GdSn3 in Pm-3m by r²SCAN → cell volume per atom 26.0 Å3/atom; vs observed: volume = 25.46 Å³/atom (diffraction)
Na2HfS3 in C2/m, no. 12 by evGW0 from r²SCAN → lowest direct quasiparticle bandgap at the evGW₀ level 3.96 eV
Tm2Zr3Pd10Sn5 in R-3m, no. 166 by PBE → bulk modulus B 124 GPa
lutetium oxysulfate in I-42m, no. 121 by r²SCAN+rVV10 → ρ 7.40 g/cm^3, energy of cohesion 6.16 eV atom⁻¹
Cs2OsBrClF4 in Fmm2, no. 42 by r²SCAN+rVV10 → maximum on-site magnetic moment 0.97 μB, magnetization 0.00 T, magnetic energy difference ΔE = E_other − E_FM (lowest-energy other order) -3 meV per magnetic atom
GeSb4Te4 in P-3m1, no. 164 by HSE06 → calculated E_gap 0.00 eV
P2O2F4 in P-1 by PBE+D3 → cell volume per atom 16.2 Å3/atom
EuSe2 in I4/mcm by PBEsol → energy to promote an f electron to empty band states (Hubbard-I limit) 1.1 eV